CaScSn₆ intermetallic (P4/mmm, no. 123) by GGA-PBEsol → formation energy -0.42 eV per atom
Ta2Mn3Al (P4/mmm), -2.4% biaxial strain in the (110) plane by GGA-PBEsol → lattice strain perpendicular to the (110) planes 1.963 %
cinnabar-type HgSe, [11-20]–[1-100] shear strain: +1.2% by TASK → hole effective mass m_h* harmonically averaged over directions 1.131 m_e, median photon energy of the optical transitions 4.366 eV; vs observed: unstrained HgSe (zinc blende, F-43m): hole mass 0.78 m_e
CH₄N₂Se (P4/nmm, no. 129), pressure: 1 GPa by M08-SO → calculated direct band gap 6.943 eV
cobalt carbide Co₂C (Pnnm, no. 58), -0.8% uniaxial deformation along [001] by r²SCAN → atomic volume 8.9 Å^3/atom; vs observed: unstrained Co2C (Pnnm): volume 9.38 Å³/atom (diffraction)
SnHgCu₂SeTe₃ (Cm, no. 8) by rev-vdW-DF2 → electronic DOS in a window of about ±0.2 eV centered on the Fermi energy 0.091 states/eV per atom
platinum nickel silicide Pt₂NiSi₃ (R3m, no. 160) by r2SCAN+rVV10 → electronic DOS in a window of about ±0.2 eV centered on the Fermi energy 0.366 states/eV per atom
Ni₄Ag₃ intermetallic (I4/mmm, no. 139) by DFT-LDA → electronic DOS in a window of about ±0.2 eV centered on the Fermi energy 1.302 states/eV per atom, spin polarisation near the Fermi level -69.78 %, maximum spin magnetic moment on a single atom 0.485 Bohr magnetons